Calculated properties

[r²SCAN] RbHgCO3F [P-6m2]: mean atomic volume = 15.4 Å^3/atom
[rVV10] C10H4Cl4N2O2 [C2/c] (remark: without LO-TO splitting): maximum zone-center phonon frequency (no LO-TO splitting) = 3091 1/cm
[HSE] Rb3NaAu2Bi2 [Pm]: formation enthalpy = -0.43 eV atom⁻¹
[r2SCAN+D3(BJ)] In3GaS4 [Cm]: shortest bond length from In to its first coordination sphere = 2.492 Å, distance from In to its farthest first-shell neighbor = 2.768 Å
[PBEsol+D3(BJ)] Ga2Al2NAs3 [P-4m2], +0.75% biaxial strain in the (001) plane: calculated Eg^dir = 0.452 eV
[SCAN+rVV10] Hg3SeTe2 [Cc]: calculated VBM–CBM gap = 0.00 eV
[N12] C4H6N4O3S2 [P-1], at 2 GPa: electron effective mass m* = 2.73 m₀
[HSE] In5GaP5As [P3m1] (remark: doubtful: it includes the strain energy of another functional's geometry): formation enthalpy = -0.34 eV atom⁻¹
[PET-OMat-S (machine-learned potential)] La2Au3Sn6 [I4mm]: mean atomic volume = 26.4 Å^3/atom
[GGA-PBEsol] Sr2AlNbO6 [Fm-3m], +1.2% uniaxial strain along [111]: E_strained − E_unstrained = 1.516 meV per atom, uniaxial stress (tension positive) = 3.445 GPa
[GGA-PBEsol] PbCdSn2Se4 [P2/m] (remark: without LO-TO splitting): maximum zone-center phonon frequency (no LO-TO splitting) = 152 1/cm
[BLYP] PdAg [Fd-3m]: calculated VBM–CBM gap = 0.00 eV
[vdW-DF-C09] Ga8N3As4Sb [P3m1]: D(E) averaged from about 0.4 eV below to about 0.4 eV above EF = 0.119 states/eV per atom
[r2SCAN+D3(BJ)] C10H8I2N2Pt [C2/c], P = 4 GPa: mean atomic volume = 10.8 Å^3/atom; vs lab value: C10H8I2N2Pt (C2/c) at ambient pressure: volume = 13.24 Å³/atom (295 K, diffraction)
[GGA-PBEsol] Na2LiCu3C6 [R32], fixed Na2LiAu3C6 cell: E_onset (α = 10 μm⁻¹) = 2.122 eV, reflectance (589 nm) = 22.99 %, index of refraction at 589 nm = 2.765, extinction coefficient k at 589 nm = 0.433, index of refraction at 193 nm = 1.602, extinction coefficient k at 193 nm = 0.712
[PET-OMAD-S (machine-learned potential)] NbVRu4Zn2 [P4/mmm], -0.5% uniaxial strain along [110]: mean atomic volume = 13.6 Å^3/atom
[r²SCAN] GeO2 [P2_1/c] (remark: without LO-TO splitting): maximum zone-center phonon frequency (no LO-TO splitting) = 1049 1/cm; vs lab value: GeO2 (rutile, P42/mnm): highest zone-centre phonon = 870 cm⁻¹ (B2g Raman)
[MACE-MPA-0+D3(BJ) (machine-learned potential)] WCl3Br [C2/m]: mean atomic volume = 23.7 Å^3/atom
[r²SCAN] Ag2Se3 [Immm], on the lattice of Ag2Te3: D(E) averaged from about 0.2 eV below to about 0.2 eV above EF = 0.572 states/eV per atom
[PET-OMat-S (machine-learned potential)] Rh6PdCu [C2/m], +1.5% biaxial strain in the (001) plane: mean atomic volume = 14.2 Å^3/atom
[GGA-PBEsol] KCN5O2 [P21/c]: lattice parameter along the a axis = 4.918 Å, b-axis lattice constant = 13.26 Å, cell parameter along the c axis = 8.002 Å, density ρ = 1.956 g/cm^3, mean nearest-neighbor separation = 1.464 Å, interaxial angle β in the conventional cell = 94.45 °
[SCAN+rVV10] C7H4Cl2O [P2_1]: calculated VBM–CBM gap = 3.00 eV
[r²SCAN] LaCoPtSi2 [P4/nmm], fixed LaIrPtSi2 cell: mean nearest-neighbor separation = 2.571 Å, average distance from the Co site to its 4 nearest neighbors = 2.365 Å
[AM05] Au2CuAs [P4/mmm] (remark: doubtful): average Fermi velocity = 8.276 10⁵ m/s
[CHGNet 0.3.0 (machine-learned potential)] Pb2HfNbO6 [P4/mmm], ordered, space group P4/mmm, 33% unlike pairs: relative energy vs. Fm-3m ordering = 2.396 meV per atom
[r²SCAN] CaCo2O3 [Cmmm]: D(E) averaged from about 0.4 eV below to about 0.4 eV above EF = 0.533 states/eV per atom, degree of spin polarisation around EF = -54.32 %, largest on-site spin moment = 2.190 μB
[r2SCAN+rVV10] MgAg2GeSe4 [Ama2]: calculated VBM–CBM gap = 0.48 eV
[GGA-PBEsol] MnBi2O6 [P-31m] (remark: not the ground state): bulk modulus B0 = 160 GPa
[MACE-MPA-0 (machine-learned potential)] Hf4NiPd7Pb4 [P-43m]: lowest zone-center optical phonon frequency (negative if imaginary) = -43.12 1/cm
[HSE] Co2ZrSi2 [I4/mmm], (100) biaxial strain, ε∥ = +3%, ε⊥ = 0: D(E) averaged from about 0.2 eV below to about 0.2 eV above EF = 0.298 states/eV per atom
[MACE-MPA-0 (machine-learned potential)] LuInO3 [R3c], on the lattice of LuBiO3: G_VRH = 47.08 GPa, polycrystalline Young's modulus (Hill) = 116.0 GPa, elastic stiffness coefficient c11 = 150.7 GPa, elastic stiffness coefficient c12 = 54.65 GPa, elastic stiffness coefficient c13 = 25.47 GPa, elastic stiffness coefficient c33 = 140.1 GPa
[vdW-DF] Mo2IrNiSi2 [F-43m], P = 4 GPa: D(E) averaged from about 0.4 eV below to about 0.4 eV above EF = 0.949 states/eV per atom